formula  symmetry  system  method  remark  result  experimental value
SrPb₅Te₆  #12  at the lattice parameters of SrCa₅Te₆  hybrid DFT (HSE06)  -  lowest zone-center optical phonon frequency (negative if imaginary) 37.07 1/cm  -
Ga₂SiS  #122  -  r2SCAN-L  -  ΔHf -0.34 eV/atom  -
NaPbIrH6  P3m1  -  DFT (r2SCAN)  -  volume 11.8 Å³ per atom  -
CoSn₂  #225  +1% biaxial strain parallel to (001), zero out-of-plane strain  DFT (r2SCAN)  -  lowest zone-center optical phonon frequency (negative if imaginary) 138.7 1/cm  -
RbAlSbH  #156  -  DFT (PBEsol)  -  K0 27 GPa  -
NbNiPd  #107  -  hybrid DFT (HSE06)  doubtful: differences from other cells or methods may come from unequal k-meshes, smearings or other settings; without LO-TO splitting  ω_max(Γ) 233 1/cm  -
GaAl₅P₃As₃  #25  -  DFT (LDA)  doubtful  conduction-band effective mass 0.32 m0  -
Bi₂OS₂  #129  +3% (110) biaxial strain  HSE06+D3  -  computed direct band gap 1.226 eV; energy relative to the unstrained structure 16.52 meV/atom; ⟨σ∥⟩ (tension positive) 3.819 GPa  unstrained Bi2OS2 (tetragonal layered, CeOBiS2 type, P4/nmm): band gap 0.99 eV (powder, diffuse reflectance)